Computed values

Q: What does DFT-PBEsol give for tetragonal Al<sub>4</sub>Pd<sub>5</sub>Y in P4/mmm, No. 123 (+0.75% [100] uniaxial strain)?
A: The mean atomic volume is 15.3 Å³ per atom.

Task: estimate the r2SCAN-L result for hexagonal AsPtYb in P-62m, No. 189 (at 6 GPa).
Answer: mean atomic volume 18.1 Å³ per atom

Task: estimate the DFT-PBEsol result for rhombohedral Al<sub>3</sub>PtW<sub>2</sub> in R-3m, No. 166.
Answer: mean atomic volume 14.5 Å³ per atom

Q: What does DFT (LDA) give for monoclinic C<sub>4</sub>H<sub>10</sub>F<sub>4</sub>GeS<sub>2</sub> in P2<sub>1</sub>/c, No. 14?
A: The mean atomic volume is 9.2 Å³ per atom.
In experiments on it, the volume is 10.28 Å³/atom (120 K, diffraction).

Q: What does DFT-PBEsol give for Fe3GaAl2 in P4/mmm?
A: The mean atomic volume is 11.5 Å³ per atom.

Q: What does MACE-MPA-0 (machine-learned potential) give for rhombohedral As<sub>7</sub>B<sub>3</sub>Ga<sub>4</sub> in R3, No. 146?
A: The mean atomic volume is 19.0 Å³ per atom.

Task: estimate the PET-MAD-S 1.6 (machine-learned potential) result for Ca3Lu3As2PS3 in Cm.
Answer: mean atomic volume 22.9 Å³ per atom

Q: What does BEEF-vdW give for tetragonal FeNi<sub>2</sub>Ta in P4/mmm, No. 123?
A: The mean atomic volume is 12.5 Å³ per atom.

Q: What does DFT-PBEsol give for trigonal BGa<sub>3</sub>N<sub>8</sub>Y<sub>4</sub> in P3m1, No. 156?
A: The mean atomic volume is 14.0 Å³ per atom.

Q: What does DFT-PBEsol give for trigonal Au<sub>5</sub>In<sub>2</sub>Sn<sub>2</sub> in P-3m1, No. 164 (at 2 GPa)?
A: The mean atomic volume is 20.8 Å³ per atom.

Q: What does r2SCAN+D3(BJ) give for triclinic MoSe<sub>6</sub>V<sub>2</sub> in P-1, No. 2 (P-1 ordering)?
A: The mean atomic volume is 20.2 Å³ per atom.

Q: What does GFN1-xTB (tight binding) give for trigonal S<sub>7</sub>SeTiW<sub>3</sub> in P3m1, No. 156 (remark: doubtful: it relaxed to a cell whose proportions differ from the given one's by over 8%)?
A: The mean atomic volume is 17.0 Å³ per atom.

Task: estimate the DFT (LDA) result for ReMoP2 in P63/mmc.
Answer: mean atomic volume 13.9 Å³ per atom

Task: estimate the PET-MAD-S 1.6 (machine-learned potential) result for orthorhombic CsKSb<sub>3</sub> in Fmmm, No. 69.
Answer: mean atomic volume 44.6 Å³ per atom

Task: estimate the DFT-PBEsol result for monoclinic As<sub>3</sub>N<sub>3</sub>Nb<sub>4</sub>Ta<sub>2</sub> in Cm, No. 8.
Answer: mean atomic volume 13.9 Å³ per atom

Q: What does DFT-HSE06 give for orthorhombic N<sub>3</sub>OTi<sub>4</sub> in Cmmm, No. 65?
A: The mean atomic volume is 9.4 Å³ per atom.

Task: estimate the DFT-r2SCAN result for Cs2LiYI6 in Fm-3m (+2% uniaxial strain along [110]).
Answer: mean atomic volume 43.6 Å³ per atom

Task: estimate the SevenNet-l3i5 (machine-learned potential) result for Rb2KCrI6 in P-3m1.
Answer: mean atomic volume 50.9 Å³ per atom

Task: estimate the rigid-ion Morse (force field) result for SrZrO3 in R3c (remark: doubtful).
Answer: mean atomic volume 14.1 Å³ per atom
Measurements on SrZrO3 (Pnma) find a volume of 13.79 Å³/atom (diffraction).

Task: estimate the DFT-r2SCAN result for orthorhombic AsB<sub>3</sub>InSb<sub>3</sub> in Pmm2, No. 25.
Answer: mean atomic volume 21.9 Å³ per atom

Task: estimate the DFT-PBEsol result for cubic Cu<sub>3</sub>V in Fm-3m, No. 225.
Answer: mean atomic volume 11.7 Å³ per atom

Q: What does DFT-PBEsol give for orthorhombic Pt<sub>3</sub>V<sub>2</sub> in Immm, No. 71 (at 1.5 GPa)?
A: The mean atomic volume is 14.0 Å³ per atom.

Q: What does HISS give for N-niobium(V) oxide in C2/m, No. 12 (-1% isotropic strain within the (001) plane)?
A: The mean atomic volume is 13.6 Å³ per atom.
When unstrained Nb2O5 (C2/c) is measured, the volume is 11.91 Å³/atom (diffraction).

Task: estimate the MACE-MPA-0 (machine-learned potential) result for hexagonal RuS<sub>2</sub>Sc<sub>6</sub> in P-62m, No. 189.
Answer: mean atomic volume 18.8 Å³ per atom

Q: What does DFT-HSE06 give for rhombohedral AuCl<sub>3</sub>Mg in R-3, No. 148?
A: The mean atomic volume is 24.7 Å³ per atom.

Task: estimate the rev-vdW-DF2 result for LiGaSe2 in Ibam.
Answer: mean atomic volume 22.2 Å³ per atom
When LiGaSe2 (Pna21) is measured, the volume is 22.98 Å³/atom (diffraction).

Task: estimate the DFT-r2SCAN result for hexagonal AgAu<sub>2</sub>Cu<sub>2</sub>In in P-6m2, No. 187.
Answer: mean atomic volume 16.2 Å³ per atom

Q: What does r2SCAN+D3(BJ) give for monoclinic PSb<sub>2</sub>Te<sub>3</sub> in Cm, No. 8 (-0.5% [001] uniaxial strain)?
A: The mean atomic volume is 30.1 Å³ per atom.

Q: What does DFT-PBEsol give for NaCdF3 in R3c (-2% uniaxial strain along [11-20])?
A: The mean atomic volume is 14.3 Å³ per atom.

Q: What does DFT-PBEsol give for tetragonal AgCu<sub>3</sub>Zn<sub>4</sub> in P4/mmm, No. 123 (+1.5% [001] uniaxial strain)?
A: The mean atomic volume is 13.1 Å³ per atom.

Task: estimate the DFT-r2SCAN result for monoclinic KLiO<sub>4</sub>Zn<sub>3</sub> in Cm, No. 8.
Answer: mean atomic volume 12.3 Å³ per atom

Q: What does DFT-HSE06 give for 4H-zinc sulphide in P6<sub>3</sub>mc, No. 186 (-0.5% isotropic strain within the (11-20) plane)?
A: The mean atomic volume is 19.9 Å³ per atom.
As measured, unstrained ZnS (4-layer polytype, P63mc) has a volume of 19.81 Å³/atom (diffraction).